First-principles data

When V4GaC3 in P63/mmc is calculated with r2SCAN, the E_form is -0.60 eV atom⁻¹.

When LaBiO2S in P3m1 is calculated with r2SCAN, the ω_LO,max is 506 1/cm.

When electron transport in scheelite scandium vanadate is calculated with r2SCAN + SOC, the maximum PF/τ at 300 K is 23 ×10¹⁰ W/(m K² s), the maximum PF/τ at 600 K is 35 ×10¹⁰ W/(m K² s) and the maximum PF/τ at 900 K is 36 ×10¹⁰ W/(m K² s).

When Ca4Ir7Sb6 in Im-3m is calculated with PBEsol + SOC, the resistivity ρ at 300 K is 120.0 uOhm cm.

We ran r2SCAN+rVV10 on RbTbZnTe3 in Cmcm and found that its V/N is 33.9 Å³ per atom.

When YZn3N3 in P63/mmc is calculated with r2SCAN + SOC (remark: The undoped crystal's own electrons and holes change the coefficient by 10 μV/K or more up to 10¹⁸ per cm³ at 900 K, and the second set's often at heavier doping and lower temperature too. Those values hang on the gap, and on giving electrons and holes the same relaxation time. r2SCAN usually makes a gap too narrow. HSE06 gives these bands a gap of 1.84 eV), the relaxation-time-normalized electrical conductivity of the undoped crystal at 600 K is 0.00056 ×10¹⁸ per Ω m s and the relaxation-time-normalized electrical conductivity of the undoped crystal at 900 K is 0.020 ×10¹⁸ per Ω m s.

When NaFePO4 in Pnma is calculated with r2SCAN+U, the magnetization M is 0.00 μB/atom.

We ran r2SCAN and HSE06 on Cr2VS4 in C2/m and found that its static dielectric constant ε_0 is 11.4.

When Sr3Al2Sn2 in Immm is calculated with HSE06 + SOC, the intrinsic carrier concentration at 300 K is 1.8e+21 per cm³, the intrinsic carrier concentration at 600 K is 1.8e+21 per cm³ and the intrinsic carrier concentration at 900 K is 1.8e+21 per cm³.

When ZrAl4C4 in P-3m1 is calculated with r2SCAN, the temperature coefficient of resistivity at 300 K is 0.48 % per K, the ρ(77 K) is 6.7 uOhm cm, the 8 nm wire resistivity at 300 K along the best of three axes is 99 uOhm cm, the current-weighted electron mean free path at 300 K is 6.7 nm, the τ_Drude (300 K) is 16 fs and the electronic part of the thermal conductivity at 300 K derived from the electrical resistivity via the W–F law is 7.7 W m⁻¹ K⁻¹.

When valence-band holes in La2MgO4 in I4/mmm is calculated with HSE06 + SOC, the thermoelectric power at 600 K and a carrier density of 1e+18 cm⁻³ is 754 μV/K, the thermoelectric power at 600 K and a carrier density of 1e+19 cm⁻³ is 555 μV/K, the thermoelectric power at 600 K and a carrier density of 1e+20 cm⁻³ is 358 μV/K and the thermoelectric power at 600 K and a carrier density of 1e+21 cm⁻³ is 169 μV/K.

When holes in BaSi6ON8 in Imm2 is calculated with r2SCAN + SOC, the thermoelectric power at 300 K and a carrier density of 1e+18 cm⁻³ is 665 μV/K, the thermoelectric power at 300 K and a carrier density of 1e+19 cm⁻³ is 468 μV/K, the thermoelectric power at 300 K and a carrier density of 1e+20 cm⁻³ is 283 μV/K and the thermoelectric power at 300 K and a carrier density of 1e+21 cm⁻³ is 152 μV/K.

When MgGa2SiAs4 in I-42m (at 600 K) is calculated with r2SCAN, the 50% thermal conductivity accumulation frequency at 100 nm grain size is 65 1/cm and the 90% thermal conductivity accumulation frequency at 100 nm grain size is 151 1/cm.

When r-boron nitride in R3m is calculated with HSE06, the optical dielectric constant is 3.80, the index of refraction (n) is 1.95, the optical anisotropy Δn is 0.479, the normal-incidence reflectivity from ε_∞ is 0.103 and the electronic polarizability α_e is 2.03 Å³ per formula unit. Measurements on BN (cubic, F-43m) find an electronic permittivity of 4.5 (300 K) and a refractive index of 2.12. Measurements on BN (hexagonal layered (hBN), P63/mmc) find a size of the birefringence of 0.9 (single crystal, at 250 nm, optically negative, imaging spectroscopic ellipsometry).

When ordered Hf0.5Zr0.5SiO4 in I-4m2 is calculated with r2SCAN, the E_coh (SOC) is 7.07 eV atom⁻¹.

We ran r2SCAN on Ca3C3Se in P-6m2 (at 300 K) and found that its median mean free path (MFP) of heat-conducting phonons is 4.3 nm, its thermal-conductivity-weighted median phonon group velocity is 3.0 km/s and its median relaxation time of heat-carrying phonons is 1.8 ps.